DFT (LDA) predicts that alpha-trisilicon tetranitride (ε = +2.4% along [0001], all other strain components zero) has a calculated smallest direct gap of 4.707 eV. In the lab, unstrained Si3N4 (P31c) shows an optical gap of 5.6 eV (powder, diffuse reflectance edge).

DFT-PBEsol gives α-quartz-type gallium(III) arsenate (ε = -2.4% along [11-20], all other strain components zero) a total energy per atom referenced to zero strain of 1.698 meV per atom and a σ_uniaxial (tensile > 0) of -1.209 GPa.

PET-OMat-S (machine-learned potential) gives WZrS4 (space group P-3m1) (remark: doubtful: it includes the strain energy of another functional's geometry) an enthalpy of formation of -1.00 eV per atom.

DFT-PBE gives Sr2ZrTiO6 (space group Fm-3m) a crystallographic density Dx of 5.108 g/cm^3, an average nearest-neighbor distance ⟨dNN⟩ of 2.161 Å, an a-axis length of 8.111 Å and a Sr-site bond length averaged over the 12 nearest neighbours of 2.868 Å.

rev-vdW-DF2 gives GeSi3C (space group R3m) an average volume per atom of 17.0 Å³/atom.

DFT-PBEsol gives dirubidium molybdate (space group Fd-3m) a conduction-band effective mass of 3.29 m0.

AM05 gives aluminum orthophosphate (space group I-4) ([110] axis strained uniaxially by +1.2%) a conduction-band effective mass of 1.35 m0.

DFT-PBE predicts that W2ZnAl (space group P4/mmm) (remark: doubtful: it includes the strain energy of another functional's geometry) has an enthalpy of formation of 0.23 eV per atom.

PET-OMat-S (machine-learned potential) gives Zr3Ti4N7 (space group Immm) an average volume per atom of 10.8 Å³/atom.

DFT-r2SCAN gives B6N5As (space group Cm) an As-site bond length averaged over the 4 nearest neighbours of 1.881 Å.

HSE06@PBE gives ordered SnS1.5Se0.5 (space group Imm2) ((001) biaxial strain, ε = +0.75%) a calculated smallest direct gap of 1.518 eV.

MACE-MPA-0 (machine-learned potential) predicts that HfTa2TiSi4 (space group R3m) has a compression modulus of 121 GPa.

DFT (LDA) gives FeNbTe4 (space group P2/m) a net magnetization of 0.17 μB per atom.

DFT-r2SCAN predicts that MnP-type IrSi (space group Pnma) (remark: doubtful: it includes the strain energy of another functional's geometry) has an enthalpy of formation of -0.73 eV per atom. Experiment gives IrSi (Pnma) a formation enthalpy of -134 kJ/mol (298 K).

DFT (LDA) gives stannic sulfide (space group I-42d) (+3.6% shear, axes [001] and [110]) an average nearest-neighbor distance ⟨dNN⟩ of 2.397 Å, a shortest Sn–neighbor distance in the first coordination shell of 2.395 Å and a longest Sn bond length in the first coordination shell of 2.406 Å.

DFT-PBE gives PbCaZr2O6 (space group P4/mmm) a crystallographic density Dx of 6.103 g/cm^3, an average nearest-neighbor distance ⟨dNN⟩ of 2.236 Å, an a-axis length of 4.149 Å, a lattice parameter c of 8.309 Å and a Pb-site bond length averaged over the 12 nearest neighbours of 2.979 Å.

DFT-r2SCAN gives CsBa2AsBr2 (space group P-6m2) a conduction-band effective mass of 0.35 m0.

DFT-HSE06 predicts that a 2D sheet of Sn3Se5S (ε_biax = +2% in plane) (remark: doubtful: the step to a band edge, which was taken from another method's bands, may not hold here) has an E_vac − E_CBM of 5.23 eV.

DFT-PBE predicts that MnRhNiGe (space group F-43m) has an enthalpy of formation of -0.29 eV per atom.

DFT-PBEsol predicts that BaCuO2 (space group Cmcm) has an average volume per atom of 16.2 Å³/atom.

revPBE predicts that LaYGa2O6 (space group P4/mmm) has a calculated smallest direct gap of 3.233 eV.

SevenNet-0 (machine-learned potential) gives ordered Ge0.5Si0.5O2 (space group P-6m2) an enthalpy of formation of -2.19 eV per atom.

PET-OMat-S (machine-learned potential) gives TiTaNbCo9 (space group Amm2) an enthalpy of formation of -0.22 eV per atom.

SevenNet-l3i5 (machine-learned potential) predicts that ordered InAs0.25Sb0.75 (space group P-4m2) has an enthalpy of formation of -0.14 eV per atom.

DFT-PBE predicts that lead zirconate titanate 50/50 (space group P4mm) has an a-axis length of 4.002 Å, a lattice parameter c of 8.911 Å, a crystallographic density Dx of 7.557 g/cm^3 and an average nearest-neighbor distance ⟨dNN⟩ of 2.068 Å.

DFT-PBE predicts that In4PAsSb2 (space group R3m) has an a-axis length of 4.493 Å, a lattice parameter c of 44.16 Å, a crystallographic density Dx of 5.217 g/cm^3, an average nearest-neighbor distance ⟨dNN⟩ of 2.695 Å, a shortest P–neighbor distance in the first coordination shell of 2.584 Å and a longest P bond length in the first coordination shell of 2.697 Å.

DFT (LDA) gives RbInS2 (space group I-42d) (at p = 3 GPa) an average volume per atom of 25.5 Å³/atom. Measurements on RbInS2 (C2/c) at ambient pressure find a volume of 29.33 Å³/atom (diffraction).

r²SCAN+rVV10 gives KLaRu2O6 (space group Amm2) an average volume per atom of 12.1 Å³/atom.

WC predicts that a 2D sheet of Sb2SeTe2 (remark: doubtful) has an E_vac − E_CBM of 4.75 eV.

DFT (LDA) predicts that ordered AgCl0.5I0.5 (space group Amm2) (remark: doubtful) has a DOS within ~0.2 eV of EF of 0.045 states/eV per atom.

DFT-HSE06 predicts that ordered Cd0.25Zn0.75O (space group Pm) ((001) biaxial strain, ε = +1.5%) has a calculated energy gap of 1.82 eV. As measured, Cd0.25Zn0.75O (alloy, P63mc) has a band gap of 2.46 eV (film, near-band-edge luminescence).

DFT-r2SCAN predicts that lanthanum orthoniobate (space group Cmmm) has a directional harmonic mean hole mass ⟨1/mh*⟩⁻¹ of 1.315 m0.